Simulation summary

At the revPBE+D3(BJ) level, AgZn (P4/mmm) (input structure: Cmmm, No. 65) shows a formation energy of -0.1 eV per atom. As measured, AgZn (Pm-3m) has a formation enthalpy of -13 kJ/mol, or -0.068 eV/atom.
According to HSE06@PBE, LiNbO3 (P4/mbm) has a calculated smallest direct gap of 3.981 eV. In the lab, LiNbO3 (R3c) shows a smallest direct gap of 3.9 eV (single crystal, 298 K, direct transition).